Formula; Space group; System; measured; Functional; Remark; Result
CuAu-ordered InGaP2; P-4m2; 1 + 1 superlattice; -; r²SCAN; -; "in-plane (⊥ c) lattice thermal conductivity at 300 K 63.26 W/(m K); lattice thermal conductivity in the c direction at 300 K 54.91 W/(m K)"
1T-tin diselenide; -; -; thermal conductivity = 6.9 W/(m K) (single crystal, in the basal plane, 300 K, laser flash); r²SCAN+D3(BJ); -; in-plane (⊥ c) lattice thermal conductivity at 300 K 9.766 W/(m K)
B2 P1 Sb1; R3m; -; -; GGA-PBEsol; doubtful: two programs disagree under PBEsol; in-plane (⊥ c) lattice thermal conductivity at 300 K 168.4 W/(m K)
cadmium cyanamide; R-3m; -; -; r²SCAN; doubtful: two programs disagree under PBEsol; in-plane (⊥ c) lattice thermal conductivity at 300 K 6.408 W/(m K)
Cd2 Hg1 Se5 Zn2; R3m; -; -; r²SCAN; doubtful; "in-plane (⊥ c) lattice thermal conductivity at 300 K 2.029 W/(m K); lattice thermal conductivity in the c direction at 300 K 0.771 W/(m K); isotropic average of the lattice thermal conductivity tensor at 300 K in the absence of isotopic disorder 1.635 W/(m K)"
Al5 In1 N6; P31m; -; -; GGA-PBEsol; doubtful; in-plane (⊥ c) lattice thermal conductivity at 300 K 74.47 W/(m K)
beta-cristobalite silica; I-42d; sheared by +2.4% between the [110] and [001] axes; unstrained SiO2 (α-quartz, P3121): thermal conductivity = 7.5 W/(m K) (in the basal plane, 250 K), thermal conductivity = 10.4 W/(m K) (single crystal, along c, 300 K); r²SCAN; doubtful: two programs disagree under PBEsol; "in-plane (⊥ c) lattice thermal conductivity at 300 K 11.38 W/(m K); lattice thermal conductivity in the c direction at 300 K 10.43 W/(m K); isotropic average of the lattice thermal conductivity tensor at 300 K in the absence of isotopic disorder 11.08 W/(m K)"
S1 Se1 Zn2; P-4m2; periodic 1/1 multilayer; -; GGA-PBEsol; -; "in-plane (⊥ c) lattice thermal conductivity at 300 K 19.26 W/(m K); isotropic average of the lattice thermal conductivity tensor at 300 K in the absence of isotopic disorder 19.42 W/(m K)"